CrMnAlSb (space group P21), (001) surface, 9.9 Å film / r2SCAN+rVV10 / net magnetization: 1.62 μB per atom
MnAu₂(001) surface (space group I4/mmm, No. 139), 13.0 Å film / DFT-PBEsol / γ_surf: 1.59 J m⁻²
Ge₆Si (space group C2/m, No. 12), substitutional arsenic impurity at the germanium site (site 3 of 6), 1 in 36 / DFT-r2SCAN / theoretical E_LUMO − E_HOMO: 0.000 eV
HfSn3O8 (space group Cmmm), (010) surface, 10.3 Å film / DFT-r2SCAN (remark: doubtful: it includes the strain energy of another functional's geometry) / γ_surf: 1.44 J m⁻²
ordered Mg₀.₅Cd₀.₅S (space group R-3m, No. 166), substitutional gallium impurity at the cadmium site, 1 in 7 / DFT-r2SCAN / a: 3.761 Å / c lattice constant: 18.47 Å / ⟨dNN⟩ (dopant site, 6-fold coordination): 2.648 Å / volumetric strain based on volume per atom: -0.746 %
CdI2-type MgBr₂, substitutional selenium impurity at the bromine site, under -0.5% of biaxial strain in the (0001) plane, 1 in 18 / vdW-DF-cx / net μ_spin per cell: 1 Bohr magnetons / largest local spin magnetic moment μ_spin: 0.686 Bohr magnetons
ordered W₀.₅Mo₀.₅Te₂ (space group Cm, No. 8) / PBE0@PBE / theoretical energy gap: 1.86 eV
GaAlO3 (space group R3m) / LDA+SOC / theoretical direct band gap: 1.909 eV [experiment: GaAlO3 (alloy, R-3c): band gap 6.45 eV (film, XPS energy-loss onset)]
Ti₃MoN₂(010) surface (space group Imm2, No. 44), 6.2 Å film / DFT-r2SCAN / electronic DOS in a window of about ±0.2 eV centered on the Fermi energy: 0.821 states/eV per atom
MgI₂O₆ (space group P3, No. 143), neutral oxygen vacancy (next to 1 I and 1 Mg), 27-atom cell, from the pure elements / vdW-DF-cx (remark: doubtful: it includes the strain energy of another functional's geometry) / E_f: 1.46 eV
Hf3Zr2C5 (space group R-3m) / SevenNet-l3i5 (machine-learned potential) / single-crystal elastic constant C44: 172.3 GPa / Poisson's ratio (Voigt–Reuss–Hill average): 0.216
ordered NiGe₀.₅Si₀.₅(010) surface (space group Pmc2₁, No. 26), 5.6 Å film / DFT-PBEsol / work function: 4.23 eV